Computed values

Q: What does optB88-vdW give for cubic InP (F-43m, No. 216)?
A: The ν_TO(Γ) is 286 1/cm.
When InP (F-43m) is measured, the zone-centre TO phonon is 307 cm⁻¹ (300 K).

Q: What does HSE06 give for chalcopyrite ZnGeP2 (I-42d)?
A: The calculated minimum vertical gap between the valence and conduction bands is 2.06 eV.
In experiments on it, the smallest direct gap is 2.34 eV (chalcopyrite, 298 K, at Gamma).

Task: estimate the vdW-DF3-opt2 result for Fe2P-type Pt2Ge.
Answer: formation energy per atom -0.3 eV atom⁻¹

Q: What does vdW-DF3-opt2 give for KSi2P3 (C2/c, No. 15)?
A: The volume per atom is 22 Å3/atom.
In experiments on it, the volume is 22.44 Å³/atom (296 K, diffraction).

Q: What does r2SCAN+rVV10 give for beta-HfB2O5?
A: The lattice constant a is 4.372 Å, the b is 6.895 Å, the c lattice constant is 8.950 Å and the lattice angle β is 90.80 °.
When HfB2O5 (P21/c) is measured, a = 4.384, b = 6.905, c = 8.973 Å (X-ray diffraction, on the paper's own axes).

Task: estimate the HSE06 result for SrGa2S4 (Fddd, No. 70).
Answer: volume per atom 24 Å3/atom

Task: estimate the SCAN result for Nd4InSbS9 (P43212, No. 96).
Answer: formation energy per atom -1.8 eV atom⁻¹

Task: estimate the PBE result for YFe3 (R-3m).
Answer: spin contribution to the Y magnetic moment 0.29 Bohr magnetons and spin contribution to the Fe magnetic moment 2.21 Bohr magnetons
As measured, it has an ordered moment of 1.77 μB (polycrystal, for Fe, 2 K, mean over Fe sites).

Task: estimate the PET-OMat, Reuss's bound at 300 K, on a structure that the potential relaxed and DFT didn't result for CaCu5-type LaNi5.
Answer: incompressibility 128 GPa
In experiments on LaNi5 (P6/mmm), the bulk modulus is 127 GPa (hexagonal).

Q: What does vdW-DF3-opt2 give for Cs2ZnGe3Se8 (P212121)?
A: The calculated minimum vertical gap between the valence and conduction bands is 1.12 eV.
Experimentally, Cs2ZnGe3Se8 (P212121) has a band gap of 2.31 eV (orthorhombic).

Task: estimate the PBE+D3 result for CuCrO2 (R-3m, No. 166).
Answer: elastic tensor component C33 477 GPa, elastic tensor component C44 31.2 GPa and elastic tensor component C66 59.0 GPa
In experiments on it, the C33 is 470 GPa (experimental value quoted from Aktas et al.).

Task: estimate the r2SCAN+rVV10 result for Ni2B (I4/mcm, No. 140).
Answer: atomization energy per atom 5.67 eV atom⁻¹

Q: What does PBE0 give for CaC2-type BaO2 (remark: of the electrons alone, at long wavelengths)?
A: The refractive index (RI) is 1.79 and the Δn is 0.0633.
In experiments on it, the refractive index is 1.775 (at 589 nm, middle principal value).

Task: estimate the PBE0 result for LiV3O8 (P21/m, No. 11) (remark: without LO-TO splitting).
Answer: ω_max(Γ) 1117 1/cm

Q: What does PBE give for In4Te3 (Pnnm, No. 58)?
A: The calculated bandgap is 0.1 eV.
In experiments on it, the band gap is 0.48 eV (In4Se3 type, orthorhombic, direct).

Q: What does r2SCAN+D3 give for Fe4O5 (Cmcm, No. 63)?
A: The formation energy per atom is -1.5 eV atom⁻¹.

Q: What does revPBE give for B20 CoSi?
A: The lattice constant a is 4.451 Å.
In the lab, it shows a = 4.438 Å (B20 (FeSi type)).

Task: estimate the PBEsol result for GdB6 (Pm-3m, No. 221).
Answer: G_iso 97.0 GPa, E (polycrystalline average) 246 GPa, isotropic Poisson ratio ν 0.265, elastic tensor component C11 479 GPa, elastic tensor component C12 22.2 GPa and elastic tensor component C13 22.2 GPa
Measurements on it find a Young's modulus of 209 GPa (polycrystal, 96.7% dense), a C11 of 467 GPa (single crystal, 200 K, ultrasonic) and a C12 of 51 GPa (single crystal, 200 K, ultrasonic).

Q: What does LDA give for LaB6 (Pm-3m, No. 221)?
A: The formation energy per atom is -0.6 eV atom⁻¹.
In the lab, it shows a formation enthalpy of -400 kJ/mol (cubic hexaboride).

Q: What does r2SCAN give for NaCl-type YbSe?
A: The atomization energy per atom is 4.56 eV atom⁻¹.

Task: estimate the vdW-DF3-opt2 result for antifluorite Be2B (Fm-3m, No. 225).
Answer: G_iso 114 GPa, E (polycrystalline average) 272 GPa, isotropic Poisson ratio ν 0.195, elastic tensor component C11 264 GPa, elastic tensor component C12 91.1 GPa and elastic tensor component C13 91.1 GPa
In experiments on Be2B (Fm-3m), the shear modulus is 123 GPa (ceramic, ultrasonic velocity).

Q: What does MS2 give for InPS4 (I-4, No. 82)?
A: The formation energy per atom is -0.4 eV atom⁻¹.

Q: What does QSGW with the vertex give for claudetite I (As2O3) (on the r2SCAN+rVV10 structure)?
A: The calculated minimum vertical gap between the valence and conduction bands is 6.82 eV.
As measured, it has a band gap of 4.0 eV (monoclinic).

Task: estimate the PBE result for cubic CsSnCl3 (Pm-3m).
Answer: formation energy per atom -1.5 eV atom⁻¹

Q: What does r2SCAN+D4 give for YAG (Y3Al5O12) (Ia-3d, No. 230)?
A: The G_iso is 115 GPa, the E (polycrystalline average) is 286 GPa, the isotropic Poisson ratio ν is 0.249, the elastic tensor component C11 is 341 GPa, the elastic tensor component C12 is 114 GPa and the elastic tensor component C13 is 114 GPa.
As measured, it has a shear modulus of 115.7 GPa (ceramic), a Young's modulus of 282 GPa (garnet, single crystal), a Poisson's ratio of 0.25 (single crystal), a C11 of 328.1 GPa (single crystal) and a C12 of 112 GPa (single crystal, 298 K).

Q: What does RPBE give for åkermanite (Ca2MgSi2O7) (remark: of the electrons alone, at long wavelengths)?
A: The refractive index (RI) is 1.68 and the Δn is 0.0144.
Experimentally, Ca2MgSi2O7 (P-421m) has a refractive index of 1.633 (akermanite, single crystal, at 589 nm, single listed index) and a size of the birefringence of 0.006 (åkermanite).

Task: estimate the rVV10 result for reedmergnerite (NaSi3BO8).
Answer: lattice constant a 6.868 Å, b 7.231 Å, c lattice constant 7.492 Å, lattice angle α 115.71 °, lattice angle β 100.64 ° and interaxial angle gamma 106.85 °
Experiment gives NaSi3BO8 (P-1) a = 7.839, b = 12.373, c = 6.807 Å (triclinic feldspar, B ordered in T1o, single crystal, 300 K, C-1 setting, single-crystal X-ray diffraction, on the paper's own axes).

Task: estimate the vdW-DF-cx result for EuGa2Se4 (Fddd, No. 70).
Answer: calculated bandgap 0.0 eV

Q: What does LAK give for kosmochlor (NaCrSi2O6)?
A: The formation energy per atom is -2.8 eV atom⁻¹.

Q: What does r2SCAN give for NbN (Fm-3m)?
A: The G_iso is 132 GPa, the E (polycrystalline average) is 349 GPa, the isotropic Poisson ratio ν is 0.321, the elastic tensor component C11 is 701 GPa, the elastic tensor component C33 is 701 GPa and the elastic tensor component C44 is 75.0 GPa.
Measurements on it find a shear modulus of 165 GPa (Voigt average of elastic constants measured by neutron scattering), a Young's modulus of 360 GPa (cubic, 298 K), a Poisson's ratio of 0.26 (sound velocity), a C11 of 608 GPa (295 K, neutron scattering) and a C44 of 117 GPa (295 K, neutron scattering).

Q: What does optB88-vdW give for tetragonal TlS (I4/mcm, No. 140)?
A: The lattice constant a is 7.852 Å and the c lattice constant is 6.956 Å.
As measured, it has a = 7.77, c = 6.79 Å (TlSe type, polycrystal, X-ray diffraction).

Task: estimate the rev-vdW-DF2 result for rocksalt TiC.
Answer: formation energy per atom -0.9 eV atom⁻¹
Experimentally, it has a formation enthalpy of -183.7 kJ/mol (298 K, composition close to stoichiometric).